Calculated properties

* orthorhombic perovskite NaVF₃: r2SCAN+U bulk modulus B_0 73 GPa
* Nb₂B (space group I4/mcm): r2SCAN bulk modulus B_0 229 GPa
* Tl₃MnO₆ (space group Ibca): r2SCAN+U+rVV10 bulk modulus B_0 139 GPa
* NbW₃O₈ (space group Pmmm): PBEsol bulk modulus B_0 295 GPa
* Fe₃Sn (space group Pm3̄m): r2SCAN bulk modulus B_0 141 GPa
* CrNbO₄ (space group I4₁md): r2SCAN+U bulk modulus B_0 223 GPa [measured: CrNbO4 (alloy, P42/mnm): bulk modulus = 180 GPa]
* Fr2Nd2MgCdPo6 (space group Amm2): r2SCAN+rVV10 bulk modulus B_0 19 GPa
* NaCdBi (space group F4̄3m): r2SCAN+rVV10 bulk modulus B_0 36 GPa
* double perovskite La₂FeIrO₆: r2SCAN+U bulk modulus B_0 188 GPa
* orthorhombic perovskite CaMnO₃: r2SCAN+U bulk modulus B_0 194 GPa [measured: bulk modulus = 154.4 GPa (orthorhombic perovskite, powder, energy-dispersive XRD under pressure)]
* NaBa₂BiO (space group P4/mmm): r2SCAN+rVV10 bulk modulus B_0 42 GPa
* Sc₆Ni₈Ru₈Si₇ (space group Fm3̄m): r2SCAN bulk modulus B_0 182 GPa
* MnIrSi (space group Pnma): r2SCAN bulk modulus B_0 181 GPa
* P2O5 (space group P21): r2SCAN+rVV10 bulk modulus B_0 31 GPa [measured: P2O5 (amorphous): bulk modulus = 24.8 GPa (293 K)]
* CaMnBeP₂ (space group P3m1): r2SCAN bulk modulus B_0 71 GPa
* Ni₅Ga₂P (space group Pbam): r2SCAN bulk modulus B_0 176 GPa
* K₂MgGeTe₄ (space group I4̄2m): r2SCAN bulk modulus B_0 19 GPa
* alpha-MnTe: r2SCAN+rVV10 bulk modulus B_0 56 GPa [measured: bulk modulus = 54 GPa]
* SrMn₃Sb₂O₉ (space group P6₃/mcm): r2SCAN+U bulk modulus B_0 126 GPa
* Cu₂₀Be₆Si (space group Fm3̄m): r2SCAN bulk modulus B_0 159 GPa
* Ni₂W₃Cl₁₄ (space group P1̄): r2SCAN+U+rVV10 bulk modulus B_0 14 GPa
* Fe3Co (space group R-3m): r2SCAN bulk modulus B_0 195 GPa
* LiMn₂ (space group I4/mmm): r2SCAN bulk modulus B_0 47 GPa
* Mg10NbV5O16 (space group Cm): r2SCAN+U bulk modulus B_0 173 GPa
* CoNi4 (space group R-3m): r2SCAN bulk modulus B_0 221 GPa
* Ga₂VO₄ (space group Imma): r2SCAN+U bulk modulus B_0 200 GPa
* LaCuAl₃ (space group I4mm): r2SCAN bulk modulus B_0 86 GPa
* LiAl(SO₃)₂·10H₂O (space group P1): r2SCAN+rVV10 bulk modulus B_0 34 GPa
* FrNdHgPoTe₂ (space group Cmcm): r2SCAN+rVV10 bulk modulus B_0 20 GPa
* ScCo₂In (space group Fm3̄m): r2SCAN bulk modulus B_0 101 GPa
* AlSiTe3 (space group P-31m): r2SCAN+rVV10 bulk modulus B_0 30 GPa
* TbV₄Fe₈ (space group I4/mmm): r2SCAN bulk modulus B_0 134 GPa